Simulation summary

[GLLB-SC] GeMoN2F4 in Amm2: computed minimum direct band gap = 4.316 eV
[HSE06@PBE] rhombohedral Al1 In1 O3 in R32, [0001] axis strained uniaxially by +0.75%: computed minimum direct band gap = 4.497 eV
[HSE06@PBE] monoclinic Si3 Sn2 in C2/m, +2.4% shear deformation between [001] and [010]: computed minimum direct band gap = 0.796 eV
[WC] monoclinic H2 Na2 O1 S1 in Pm, [001] axis strained uniaxially by +1.6%: computed minimum direct band gap = 3.252 eV
[vdW-DF2] tetragonal Mg2 S1 Se1 in P-4m2, [110] axis strained uniaxially by +1%: computed minimum direct band gap = 2.690 eV
[HSE06@PBE] YInGaN3 in C2/m, at 12 GPa: computed minimum direct band gap = 2.304 eV
[HSE06] trigonal Cd3 Se4 Zn1 in P3m1, +4.5% axial strain along [11-20] at fixed cross-section: computed minimum direct band gap = 1.568 eV
[HSE06] TaNbO5 in Pm: computed minimum direct band gap = 3.720 eV
[HSE06] cubic Au1 Cl6 Na2 Y1 in Fm-3m: computed minimum direct band gap = 3.718 eV
[PBE] rhombohedral Lu1 O6 Y3 in R3, (0001)-plane biaxial strain: +1.2%: computed minimum direct band gap = 4.269 eV
[HSE03] rutile titanium(IV) oxide, pressurized to 4.5 GPa: computed minimum direct band gap = 3.001 eV; vs lab value: TiO2 (rutile, P42/mnm) at ambient pressure: smallest direct gap 3.2 eV
[LDA+U] trigonal Cd1 Mg1 Te2 in P3m1: computed minimum direct band gap = 1.167 eV
[LDA+U] trigonal Mg1 O3 Zn2 in P3m1: computed minimum direct band gap = 1.498 eV; vs lab value: Mg1 O3 Zn2 (alloy, P63mc): band gap 3.99 eV (film, optical transmission)
[GW (G0W0 from PBE)] trigonal Ge1 Si2 in P-3m1, [1-100] axis strained uniaxially by -2.4%: computed minimum direct band gap = 1.793 eV
[PBE] ε-FeSi in P213: computed minimum direct band gap = 0.169 eV; vs lab value: smallest direct gap 0.08 eV (single crystal, 4.2 K, infrared reflectivity and THz spectroscopy)
[PBE] anatase-type SnO2 in I41/amd: computed minimum direct band gap = 1.054 eV; vs lab value: SnO2 (P42/mnm): band gap 3.5 eV (approximate)